compound, space group, case, method, remark, result, experiment
MoNbSe3Te, "P3m1, No. 156", -, optB88-vdW, -, density of electronic states g(E) within roughly 0.2 eV on either side of the Fermi level 0.572 states/eV per atom, -
CuC2N2S2, "P-1, No. 2", +2% biaxial strain in the (010) plane, LDA, -, density of electronic states g(E) within roughly 0.2 eV on either side of the Fermi level 0.252 states/eV per atom, -
L12 Cu3Au, "Pm-3m, No. 221", -, AM05, -, density of electronic states g(E) within roughly 0.2 eV on either side of the Fermi level 0.286 states/eV per atom; mean Fermi speed 8.888 10⁵ m/s, -
WHfTe2Se2, -, 2D form, PBEsol, -, density of electronic states g(E) within roughly 0.2 eV on either side of the Fermi level 0.562 states/eV per atom, -
Al2Cu, C2/m, +1% biaxial strain in the (001) plane, r2SCAN, -, density of electronic states g(E) within roughly 0.2 eV on either side of the Fermi level 0.263 states/eV per atom; strain energy E_s 1.181 meV/atom; mean in-plane stress σ_∥ (positive = tensile) 1.567 GPa, -
ZrTaSnSe6 (zirconium tantalum tin selenide), "P3m1, No. 156", +0.5% uniaxial strain along [11-20], LDA, -, density of electronic states g(E) within roughly 0.2 eV on either side of the Fermi level 0.315 states/eV per atom, -
MgPbF6 (magnesium lead fluoride), "P4/mmm, No. 123", -, PBE+D3(BJ), doubtful, density of electronic states g(E) within roughly 0.2 eV on either side of the Fermi level 0.388 states/eV per atom, -
ZrTiPTe2, -, 2D form, PW91, -, density of electronic states g(E) within roughly 0.2 eV on either side of the Fermi level 0.465 states/eV per atom, -
B1 titanium monocarbide, -, -, AM05, -, density of electronic states g(E) within roughly 0.2 eV on either side of the Fermi level 0.150 states/eV per atom; mean Fermi speed 5.631 10⁵ m/s; G_VRH 195.5 GPa; Young's modulus E in the Hill approximation 473.3 GPa; elastic constant C11 573.0 GPa; elastic constant C12 122.1 GPa, "shear modulus = 182 GPa (cubic, polycrystal, 293 K), Young's modulus = 450 GPa (fibre), C11 = 513 GPa (single crystal, 298 K), C12 = 113 GPa"
intermetallic HfCo2, "Fd-3m, No. 227", at 12 GPa, PW91, -, density of electronic states g(E) within roughly 0.2 eV on either side of the Fermi level 1.177 states/eV per atom, -
intermetallic AuAg2In2, "Aea2, No. 41", at 8 GPa, LDA, doubtful, density of electronic states g(E) within roughly 0.2 eV on either side of the Fermi level 0.368 states/eV per atom, -
intermetallic NiAg2In, "P3m1, No. 156", at 8 GPa, PBEsol, -, density of electronic states g(E) within roughly 0.2 eV on either side of the Fermi level 0.509 states/eV per atom; mean Fermi speed 5.610 10⁵ m/s, -